Calculations on hexagonal ScS [#194] with r2SCAN meta-GGA yield a N(E) within ~0.2 eV of EF of 0.548 states/eV per atom, an average Fermi velocity of 3.888 10⁵ m/s, an arithmetic mean of the Voigt and Reuss shear moduli of 67.46 GPa, a polycrystalline Young's modulus (Hill) of 166.5 GPa, a C11 of 168.4 GPa and a C12 of 47.86 GPa. Experiment gives Al (Fm-3m) a resistivity of 2.7 μΩ cm (fcc, bulk). With GGA-PBEsol, we obtain for Al a bulk resistivity at room temperature of 2 micro-ohm cm. Calculations on cubic ZnLa [#221] (-0.5% biaxial strain in the (110) plane) with GGA-PBEsol (remark: without LO-TO splitting) yield a highest phonon wavenumber at q = 0 (without LO–TO splitting) of 126 cm^-1. Calculations on layered CoLiO2 (+1.5% biaxial strain in the (0001) plane) with GW (G0W0@PBE) yield a calculated energy band gap of 1.9 eV. In experiments on ScSe (Fm-3m), the volume is 20.09 Å³/atom (diffraction). With GGA-PBE, we obtain for rock-salt ScSe a mean atomic volume of 20 Å3/atom. With r2SCAN meta-GGA, we obtain for trigonal TiHf2C2N [#156] a N(E) within ~0.2 eV of EF of 0.199 states/eV per atom, an arithmetic mean of the Voigt and Reuss shear moduli of 196.1 GPa, a polycrystalline Young's modulus (Hill) of 468.4 GPa, a C11 of 519.5 GPa, a C12 of 126.2 GPa and a C13 of 121.8 GPa. Calculations on famatinite-type In0.25Ga0.75P [#121] with GGA-PBEsol yield a C13 of 58.14 GPa, a C33 of 121.3 GPa, a C44 of 59.72 GPa, a Voigt-Reuss-Hill Poisson ratio ν_VRH of 0.255, a HV (empirical estimate) of 7.019 GPa and a longitudinal sound speed in the polycrystalline material of 5.692 km s⁻¹. Experiment gives unstrained AlP (zincblende, F-43m) a band gap of 2.45 eV (298 K, indirect). With HSE06@PBE, we obtain for zinc-blende AlP (+1.5% biaxial strain in the (001) plane) a calculated energy band gap of 2.1 eV. Experiment gives BaO (Fm-3m) a bulk modulus of 66.2 GPa (6-coordinated). Calculations on rock-salt BaO [Fm-3m] with DFT-LDA yield a bulk modulus of 86 GPa. In the lab, unstrained InP (F-43m) shows a band gap of 1.34 eV (298 K). With GW (G0W0@PBE), we obtain for zinc-blende InP [F-43m] (+2% biaxial strain in the (110) plane) a calculated minimum direct band gap of 0.945 eV. Calculations on tetragonal ordered Sn0.5Si0.5C [#115] with WC yield a calculated energy band gap of 1.1 eV. With GGA-PBEsol, we obtain for tetragonal ordered Sc0.5In0.5N [#123] a bulk modulus of 194 GPa. Measurements on CaCsF3 (Pm-3m) find a bulk modulus of 50.9 GPa (from measured elastic constants). With GGA-PBEsol, we obtain for fluoroperovskite CaCsF3 a bulk modulus of 54 GPa. With PET-OMAD-S (machine-learned potential), we obtain for tetragonal ordered Ti0.5Hf0.5C [#141] a mean atomic volume of 11 Å3/atom. Experimentally, InTe (Fm-3m) has a volume of 29.22 Å³/atom (diffraction). With GGA-PBE, we obtain for InTe-II a mean atomic volume of 31 Å3/atom. With DFT-LDA, we obtain for L10 AuPd a mean atomic volume of 15 Å3/atom. Calculations on trigonal MoWHfC3 [#156] with PET-OMAD-S (machine-learned potential) yield a lowest ω_opt(Γ) (< 0 if imaginary) of 89.83 cm^-1. Experiment gives B (amorphous) a smallest direct gap of 1.38 eV (film, from spectral dependence of imaginary permittivity, optical constants). Calculations on alpha-rhombohedral B (-3% biaxial strain in the (0001) plane, other dimensions held) with GGA-PBEsol yield a calculated minimum direct band gap of 1.090 eV. In experiments on BeSe (F-43m), the band gap is 4.3 eV (adamantine, 300 K). With PBEsol+D3(BJ), we obtain for B3 BeSe a calculated energy band gap of 3.7 eV. Calculations on hexagonal Al2Mo [#191] with PET-OMat-S (machine-learned potential) yield a bulk modulus of 148 GPa. With GGA-PBEsol, we obtain for trigonal B2NP [#156] (remark: without LO-TO splitting) a highest phonon wavenumber at q = 0 (without LO–TO splitting) of 976 cm^-1. Calculations on ThCr2Si2-type Pd2BaAs2 with GGA-PBEsol yield a N(E) within ~0.2 eV of EF of 0.438 states/eV per atom. When WPbO4 (I41/a) is measured, the band gap is 3.9 eV (scheelite). With DFT-LDA, we obtain for scheelite-type WPbO4 [#88] a calculated energy band gap of 3.0 eV. With GGA-PBE, we obtain for tetragonal TaHfC2 [#129] (2 + 2 superlattice) a N(E) within ~0.4 eV of EF of 0.271 states/eV per atom.